First-principles data

NbBiPb₂O₆ (space group Amm2) / GGA-PBE / atomic volume: 18.1 A^3/atom
GeBi₂Sb₂Te₇ (space group P3̄m1), under biaxial strain of +1.5% in the (0001) plane, other dimensions fixed / HSE06@PBE (remark: doubtful: the step to a band edge, which was taken from another method's bands, may not hold here) / computed minimum direct band gap: 0.437 eV
Al₃NP₂ (space group P3m1) / GGA-PBEsol / bulk elastic modulus: 102 GPa
rock salt magnesium oxide, uniaxial strain ε = +3% along [111] / GGA-PBEsol / effective mass of electrons: 0.33 m_0
ZnMgAl₄O₈ (space group F4̄3m) / r²SCAN / computed energy gap: 5.01 eV
VTaO₅ (space group P2/m), in the TaNbO₅ lattice / HSE / computed minimum direct band gap: 2.473 eV
Ni₄Pd₄PtFe₃ (space group Pmm2), +0.75% [100]/[010] shear strain / MACE-MPA-0 (machine-learned potential) / ΔE vs. the undeformed cell: 0.254 meV atom⁻¹ / shear stress: 0.819 GPa
NbTa₅ (space group P2/m) / GGA-PBEsol / atomic volume: 17.6 A^3/atom
Sb₄Bi₃Br₃ (space group C2/m) / AM05 / D(E) averaged from about 0.2 eV below to about 0.2 eV above EF: 0.543 states/eV per atom
TiSiO4 (space group F-43m) / PET-MAD-S 1.6 (machine-learned potential) / atomic volume: 20.4 A^3/atom
monoclinic ZrO2 (space group P21/c) / r²SCAN+SOC / computed minimum direct band gap: 4.206 eV; vs experiment: smallest direct gap 5.3 eV (monoclinic, electron energy loss spectroscopy)
inverse Heusler Mn2CoSi (space group F-43m) / GGA-PBEsol / D_calc: 7.581 g/cm3 / avg. NN distance rNN: 2.410 Å / a-axis lattice constant: 5.567 Å / average distance from the Co site to its 8 nearest neighbors: 2.410 Å